Computed values

[r²SCAN+D3(BJ)] Hf2Sn2S5Se3 [P3m1], neutral Hf interstitial, 48-atom cell (remark: doubtful): total magnetic moment per cell = 0.444 μ_B, maximum local spin moment = 0.039 μ_B
[PBEsol] alpha-ferrous molybdate, bismuth atom occupying an iron lattice site (Bi_Fe) (site 1 of 2), 1 out of 4: substitution energy E_sub = 1.68 eV
[PBEsol] Ba4Si2Te5S3 [P1] (remark: doubtful): harmonic mean of the directional hole effective masses = 1.112 m₀
[PBEsol] ordered Mg0.5Zn0.5S [Pmn21], (110)-oriented surface, 10.1 Å thick: IP = 6.16 eV
[r2SCAN] FeCo2Pt [P4mm], (110)-oriented surface, 3.7 Å thick: WF = 4.79 eV
[PBEsol] Hf7C3 [R-3m], zirconium atom occupying a hafnium lattice site (Zr_Hf) (site 4 of 4), 1 out of 28: substitution energy E_sub = 0.05 eV
[r2SCAN] Ba3As [R-3m], (11-20)-oriented surface, 6.9 Å thick: near-Fermi-level density of states (DOS, window half-width ≈ 0.2 eV) = 0.867 states/eV per atom
[r²SCAN+D3(BJ)] In6Ga2TeSe7 [Cm]: formation energy per atom = -0.63 eV per atom
[rev-vdW-DF2] PtTe2 [P63mc], sheet, 4 layers: WF = 4.29 eV; vs expt.: PtTe2 (1T, P-3m1): work function = 4.65 eV (single crystal, (001) face, ultraviolet photoelectron spectroscopy)
[HSE06+D3(BJ)] ErSeI [Pmmn], free-standing 2D crystal, 2-layer stack (remark: not the ground state): conduction band minimum below the vacuum level = 3.87 eV
[LDA] In2GaAlAs4 [P-4m2]: calculated gap between the highest occupied and lowest unoccupied levels = 0.153 eV
[PBEsol] Mg4Ta3MnN8 [R-3m], carbon atom occupying a nitrogen lattice site (C_N) (next to 3 Mg and 3 Ta), 1 out of 16: near-Fermi-level density of states (DOS, window half-width ≈ 0.4 eV) = 0.311 states/eV per atom, near-E_F spin polarization = -32.36 %, total magnetic moment per cell = 3.119 μ_B, maximum local spin moment = 1.633 μ_B
[LDA] triclinic CaGe2O5, chromium atom occupying a calcium lattice site (Cr_Ca), 1 out of 4 (remark: doubtful: it includes the strain energy of another functional's geometry): substitution energy E_sub = 5.58 eV
[MVS] TeSe [P212121]: calculated band-gap energy = 0.00 eV; vs expt.: Se0.5Te0.5 (alloy, P3121): optical gap = 0.75 eV (approximate, nominal composition, optical absorption)
[HISS] Pt3Au2Cu2 [P-1]: calculated band-gap energy = 0.00 eV
[PBEsol] Mg2SnSiN4 [I-4], aluminum atom occupying a silicon lattice site (Al_Si), -1.5% biaxial strain in the (001) plane, 1/4 doping: total magnetic moment per cell = 1 μ_B, maximum local spin moment = 0.100 μ_B
[MACE-MPA-0 (machine-learned potential)] Cu2NiAg3Al2 [Pm]: mixing enthalpy with respect to Pmm2 Cu3Ag3Al2 and Pmm2 Ni3Ag3Al2 = -3.954 meV per atom
[HISS] TiAl3-type Pd3In: near-Fermi-level density of states (DOS, window half-width ≈ 0.4 eV) = 0.248 states/eV per atom
[rev-vdW-DF2] Pb3SnO6 [R-3]: calculated maximum gap around the Fermi energy = 0.899 eV, calculated gap between the highest occupied and lowest unoccupied levels = 0.899 eV
[r²SCAN+D3(BJ)-ATM] hafnium triselenide (HfSe3), iodine atom occupying a selenium lattice site (I_Se) (3-fold site) in a sheet, 1 out of 48: WF = 5.42 eV
[HSE06] Ca2SnTe3 [P-3m1], (11-20) surface, 11.1 Å film: surface energy = 0.52 J m-2
[r2SCAN] NaPdTl2F6 [I4/mmm], (100) surface, 11.9 Å film: surface energy = 0.35 J m-2
[HISS] LiLaGe2 [Pnma], aluminum atom occupying a germanium lattice site (Al_Ge) (4-fold site), 1 out of 16: near-Fermi-level density of states (DOS, window half-width ≈ 0.4 eV) = 0.208 states/eV per atom
[rev-vdW-DF2] MoVSe4 [Pm], free-standing 2D crystal, 1L: WF = 5.60 eV